| Crystal | Symmetry | Case | Functional | Theoretical widest gap near the Fermi level [eV] | Theoretical gap between filled and empty levels [eV] | experiment |
|---|---|---|---|---|---|---|
| bismuth molybdenum oxide (Bi2MoO6) | P42/mnm, #136 | vanadium atom occupying a Mo lattice site, 1 out of 4 | HSE06 | 1.287 | 0.000 | undoped Bi2MoO6 (orthorhombic Aurivillius (gamma), Pca21): band gap = 2.48 eV (powder, UV-vis diffuse reflectance) |
| orthorhombic silicon(IV) selenide | Ibam, #72 | Ir atom occupying a Si lattice site, 1 out of 12 | r²SCAN | 0.744 | 0.594 | undoped SiSe2 (phase not stated): band gap = 2.4 eV |